Simulation summary

compound	symmetry	system	theory	result	experimental value
zinc blende cadmium monoxide	-	-	B3LYP	calculated smallest direct gap 1.162 eV	CdO (phase not stated): smallest direct gap = 2.28 eV (100 K, thermoreflectance)
tetragonal barium metatitanate	P4mm	[001] axis strained uniaxially by +0.5%	RPBE	calculated band gap 1.87 eV	unstrained BaTiO3 (P4mm): band gap = 3.55 eV (polycrystal, optical band gap)
N4 Nb1 Ti3	Pm3̄m	-	WC	formation energy -1.96 eV per atom	-
BaSrZrSnO6	F-43m	+1.5% uniaxial strain along [001]	rigid-ion Morse (force field)	volume 14.3 Å³ per atom	-